Computed values

[DFT-LDA] α-germanium selenide, freestanding sheet, layer count 4: VBM depth below vacuum = 4.5 eV [observed: GeSe (orthorhombic (GeS-type, Pnma)): ionisation energy 5.47 eV (photoemission)]
[HSE06@PBE] 4H-SiC in P63mc, (10-10) surface, 5.4 Å film, hydrogen-capped: VBM depth below vacuum = 5.7 eV